First-principles data

r2SCAN meta-GGA gives ferrous molybdate (P-1) a maximum on-site magnetic moment of 3.45 μ_B, a spontaneous magnetization of 0.58 T and an E(lowest non-FM order) − E(FM) of 5 meV per magnetic atom. r2SCAN meta-GGA predicts that a (031)-oriented BaO3 surface (Aea2) (remark: may be polar) has a specific surface energy of 0.69 J m-2. the RPA on a reaction (on r2SCAN's orbitals) predicts that Rh2ZrGa (I4/mmm) has a ΔE_RPA for Ga(s) release of 1.22 eV per Ga atom. r2SCAN+rVV10 gives AuInTe2 (I-42d) a net magnetic moment μ of 0.00 μB/atom. r2SCAN+U gives PtCrO4 (I41md) a modulus of rigidity of 98 GPa and a Young's modulus of elasticity of 259 GPa. r2SCAN meta-GGA predicts that bcc tantalum metal has a modulus of rigidity of 66.4 GPa and a Young's modulus of elasticity of 180 GPa. As measured, it has a shear modulus of 68.9 GPa and a Young's modulus of 189 GPa (bcc). r2SCAN meta-GGA predicts that the (001) surface of MnAl3 (P42/mnm) has a specific surface energy of 1.58 J m-2. an independent-particle absorption spectrum (r2SCAN, shifted to HSE06's gap) predicts that orthorhombic calcium hafnium oxide (gap: HSE06, wavelength: 257, thickness: 500) has a calculated energy of the absorption threshold above the fundamental gap of 0.13 eV, an index of refraction at 257 nm of 2.17 and a refractive-index anisotropy at 257 nm of 0.025. r2SCAN+U predicts that Ni2Mn3O8 (C2/m) has a maximum on-site magnetic moment of 2.59 μ_B, a spontaneous magnetization of 0.45 T and an E(lowest non-FM order) − E(FM) of -53 meV per magnetic atom. r2SCAN meta-GGA gives orthorhombic YFO (Pnma) a maximum on-site magnetic moment of 3.80 μ_B, a spontaneous magnetization of 0.00 T and an E(lowest non-FM order) − E(FM) of -279 meV per magnetic atom. In the lab, it shows a saturation magnetisation of 0.0105 T (orthoferrite, single crystal). HSE06 hybrid DFT gives CdGaSbTe (R3m) an average volume per atom of 31.9 Å3/atom. HSE06 hybrid DFT predicts that GeSi3 (P-4m2) has a calculated energy band gap of 0.91 eV. r2SCAN+U predicts that CaLaFeTaO6 (Pc) has a ΔEf of -3.16 eV atom⁻¹. AFQMC on cohesion (with the RPA's size correction) gives CaPbSe2 (P4/mmm) an AFQMC cohesive energy of 4.04 eV atom⁻¹ and a fraction of the cohesive energy due to electron correlation of 39.4 %. r2SCAN+U gives SrCu3Mn4O12 (Im-3) a modulus of rigidity of 131 GPa and a Young's modulus of elasticity of 328 GPa. r2SCAN+U predicts that MgV2O2F6 (P1) has a density of 3.01 g/cm^3 and a ΔE vs. competing phases of 63 meV atom⁻¹. r2SCAN+U gives Al2VO5 (Cmcm) a density of 3.82 g/cm^3 and a ΔE vs. competing phases of 41 meV atom⁻¹. diffusion Monte Carlo on cohesion (with LDA's fixed nodes, against r2SCAN+rVV10) gives Al4(P2S6)3 (C2) a DMC correction to E_coh of -0.17 eV atom⁻¹. r2SCAN meta-GGA predicts that LiBaSb (P63/mmc) has an average volume per atom of 32.1 Å3/atom. Measurements on it find a volume of 31.22 Å³/atom (293 K, diffraction). HSE06 hybrid DFT gives TiGeO4 (P2/c) a calculated energy band gap of 3.94 eV. r2SCAN meta-GGA predicts that Zn3Mo2O9 (Cmcm) (NSP calculation) has an average volume per atom of 14.8 Å3/atom. In experiments on Zn3Mo2O9 (P21/m), the volume is 14.68 Å³/atom (diffraction). r2SCAN meta-GGA predicts that a (001)-oriented ZrAl3-type MnPd3 surface has a specific surface energy of 1.72 J m-2. the RPA on the volume (on r2SCAN's orbitals) gives KWSbO6 (Ima2) a RPA equilibrium volume of 15.17 Å3/atom. r2SCAN meta-GGA predicts that Zr2Ti2N3 (R-3m) has an average volume per atom of 12.3 Å3/atom.